DFT results

Crystal	Symmetry	Functional	Bulk modulus [GPa]	experimental value
Be4Si2PN7	No. 5	r2SCAN	237	-
Hg2TiO4	No. 70	r2SCAN+U	53	-
PbGeO4	I41/a	r2SCAN	155	-
α-MnS	Fm-3m	r2SCAN+rVV10	87	bulk modulus = 72 GPa
V5CN4	No. 187	r2SCAN	342	-
Sc2S3	No. 12	r2SCAN	49	-
NaSbO3	No. 63	r2SCAN	100	-
Mg5ZrTa2N8	No. 1	r2SCAN	192	-
Mo2O3(PO4)2	No. 7	r2SCAN+U	27	-
BaSr2Pt3H12	No. 15	r2SCAN+rVV10	43	-
ordered ScPd2Sn0.5Ge0.5	No. 123	PBEsol	145	-
Ac5Pb3Ge	No. 193	r2SCAN	39	-
BaIr2O6	P-31m	r2SCAN	96	-
Ta3Zn2InC	Fd-3m	r2SCAN	185	-
CdGa2GeN4	No. 31	r2SCAN+rVV10	184	-
BaBi2O4	No. 12	r2SCAN+rVV10	29	-
ordered Zr0.5Ti0.5O2	No. 4	r2SCAN+rVV10	166	Zr0.5Ti0.5O2 (columbite-type (alpha-PbO2), disordered cations, Pbcn): bulk modulus = 144 GPa (ceramic, 300 K, high-pressure x-ray diffraction)
BaIr2Si2	P21/c	r2SCAN	129	-
MgHBr	No. 166	r2SCAN+rVV10	23	-
Cu4Au5Al	No. 83	r2SCAN	156	-
ordered Ba1.5Sr1.5Au2Al2O5	No. 146	r2SCAN	80	-
Ti2TaC3	No. 164	r2SCAN	285	-
LuSc3Ir4	No. 229	r2SCAN	175	-
CsK2Na3Mo6O12	No. 164	r2SCAN+U	109	-